{"compound": "Rb2HI", "space_group": "P4/mmm, No. 123", "system": "at a pressure of 1 GPa", "method": "DFT (PBEsol)", "harmonic average of the effective mass of holes over crystal directions [m0]": 0.785}
{"compound": "WC3O8", "space_group": "C2", "method": "DFT (PBEsol)", "atomic volume [Å³ per atom]": 9}
{"compound": "Mg2CdZnO4", "space_group": "P4mm, No. 99", "method": "SevenNet-l3i5 (machine-learned potential)", "bulk modulus [GPa]": 129}
{"compound": "WPI", "space_group": "P-6m2, No. 187", "method": "MACE-MPA-0 (machine-learned potential)", "remark": "doubtful: it includes the strain energy of another functional's geometry", "E_form [eV/atom]": 0.3}
{"compound": "MgCuZn", "space_group": "Imma, No. 74", "system": "under uniaxial strain of +1% in the [100] direction", "method": "SevenNet-0 (machine-learned potential)", "atomic volume [Å³ per atom]": 15}
{"compound": "TaRuCo2", "space_group": "P4/mmm, No. 123", "method": "LAK", "atomic volume [Å³ per atom]": 13}
{"compound": "Co3Ni2Si10", "space_group": "Immm, No. 71", "system": "(001)-plane biaxial strain: -2%", "method": "DFT (PBEsol)", "calculated Eg [eV]": 0.0}
{"compound": "WMo3Te8", "space_group": "Pmm2, No. 25", "system": "under uniaxial strain of +0.5% in the [100] direction", "method": "rev-vdW-DF2", "calculated Eg [eV]": 0.7}
{"compound": "ZnTe", "space_group": "F-43m, No. 216", "measured": "highest zone-centre phonon 176.8 cm⁻¹ (inelastic neutron scattering at room temperature)", "method": "DFT (LDA)", "remark": "without LO-TO splitting", "highest optical phonon frequency at Γ [cm^-1]": 190}
{"compound": "Ti3AlN", "space_group": "Pm-3m", "system": "+2% uniaxial strain along [110]", "method": "AM05", "calculated Eg [eV]": 0.0}
{"compound": "SbBP2", "space_group": "R3m", "method": "DFT (PBE)", "calculated Eg [eV]": 0.0}
{"compound": "Ti3Mo3C2P4", "space_group": "P-3m1, No. 164", "method": "DFT (r2SCAN)", "atomic volume [Å³ per atom]": 13}
{"compound": "Mo4SSe7", "space_group": "Cm, No. 8", "method": "PBE+D3(BJ)", "minimum first-shell distance around Mo [Å]": 2.402, "maximum first-shell Mo–neighbour separation r_max [Å]": 2.535}
{"compound": "InGaNAs", "space_group": "P3m1, No. 156", "system": "under uniaxial strain of +2.4% in the [0001] direction", "method": "DFT (PBEsol)", "atomic volume [Å³ per atom]": 19}
{"compound": "olivine-type BeAl2O4", "system": "shear strain of +3.38% between the [001] and [100] directions", "method": "DFT (PBE)", "electron effective mass [m0]": 0.41}
{"compound": "SnPbSi14", "space_group": "P-42m, No. 111", "method": "GFN1-xTB (tight binding)", "lowest optical-branch frequency at the BZ center (negative for an imaginary mode) [cm^-1]": 54.30}
{"compound": "Ga3AlSb4", "space_group": "R3m, No. 160", "method": "PET-OMAD-S (machine-learned potential)", "atomic volume [Å³ per atom]": 29}
{"compound": "Y5LuTa2O14", "space_group": "C2/m, No. 12", "method": "SevenNet-l3i5 (machine-learned potential)", "atomic volume [Å³ per atom]": 13}
{"compound": "TaVN2", "space_group": "P-6", "method": "DFT (PBE)", "cell parameter a [Å]": 5.090, "c-axis length [Å]": 5.685, "ρ_calc [g/cm^3]": 10.15, "average nearest-neighbor distance [Å]": 1.993, "minimum first-shell distance around V [Å]": 1.920, "maximum first-shell V–neighbour separation r_max [Å]": 2.114}
{"compound": "rock-salt SiC", "space_group": "Fm-3m, No. 225", "measured": "SiC (phase not stated): transverse speed of sound 7600 m/s, or 7.6 km/s (ceramic, 1.8% porosity), Debye temperature 1200 K (298 K)", "method": "GFN1-xTB (tight binding)", "transverse wave speed cT in a polycrystalline solid [km s⁻¹]": 7.508, "θD^el [K]": 1172}
{"compound": "ZrSi3O8", "space_group": "P3m1", "method": "SevenNet-l3i5 (machine-learned potential)", "E_form [eV/atom]": -2.8}
{"compound": "Mn3Fe4Co", "space_group": "C2/m, No. 12", "system": "under uniaxial strain of +2% in the [100] direction", "method": "DFT (LDA)", "net spin moment [μ_B/atom]": 1.6}
{"compound": "TiNbO4", "space_group": "I-4m2, No. 119", "method": "DFT (LDA)", "remark": "doubtful", "atomic volume [Å³ per atom]": 12}
{"compound": "TiNb2TaC4", "space_group": "P2/m, No. 10", "system": "under uniaxial strain of +1.5% in the [100] direction", "method": "DFT (r2SCAN)", "atomic volume [Å³ per atom]": 11}
{"compound": "MoRu2Al", "space_group": "Fm-3m, No. 225", "method": "DFT (PBE)", "elastic stiffness coefficient c44 [GPa]": 108.5, "VRH Poisson's ratio": 0.348, "longitudinal wave velocity of the polycrystalline aggregate [km s⁻¹]": 6.131, "transverse wave speed cT in a polycrystalline solid [km s⁻¹]": 2.962, "θD^el [K]": 408.5}
{"compound": "Al2PAs", "space_group": "R3m, No. 160", "system": "(0001)-plane biaxial strain: +3%", "method": "GFN1-xTB (tight binding)", "atomic volume [Å³ per atom]": 22}
{"compound": "TiSnSe4", "system": "sheet, -1.5% biaxial strain in its plane", "method": "DFT (LDA)", "electronic density of states near the Fermi level (within about 0.2 eV) [states/eV per atom]": 0.207, "strain energy per atom [meV per atom]": 4.640, "mean in-plane 2D stress (positive = tensile) [N/m]": -1.340}
{"compound": "GaBNP", "space_group": "P-6m2", "system": "+1% biaxial strain in the (0001) plane, other dimensions held", "method": "PET-OMat-S+D3(BJ) (machine-learned potential)", "strain energy per atom [meV per atom]": 5.301, "⟨σ∥⟩ (tension positive) [GPa]": 5.220}
{"compound": "AgHF2", "space_group": "R-3m, No. 166", "method": "SevenNet-l3i5 (machine-learned potential)", "Hill shear modulus [GPa]": 4.65, "E_VRH [GPa]": 13.45, "elastic stiffness coefficient c11 [GPa]": 46.10, "elastic stiffness coefficient c12 [GPa]": 36.92, "elastic stiffness coefficient c13 [GPa]": 40.13, "elastic stiffness coefficient c33 [GPa]": 58.40}
{"compound": "PrMnCo", "space_group": "Ima2, No. 46", "system": "(001)-plane biaxial strain: -1.2%", "method": "DFT (PBE)", "remark": "doubtful", "electronic density of states near the Fermi level (within about 0.2 eV) [states/eV per atom]": 2.288}
{"compound": "Heusler TiFe2Sn", "system": "(001)-plane biaxial strain: +0.5%", "method": "DFT (PBEsol)", "ρ_calc [g/cm^3]": 8.640, "average nearest-neighbor distance [Å]": 2.590, "minimum first-shell distance around Sn [Å]": 2.590, "maximum first-shell Sn–neighbour separation r_max [Å]": 2.590, "out-of-plane strain ε⊥ for the (001) orientation [%]": -0.357}
{"compound": "In3Al2NSb4", "space_group": "R3m, No. 160", "method": "LAK", "electronic density of states near the Fermi level (within about 0.2 eV) [states/eV per atom]": 0.147}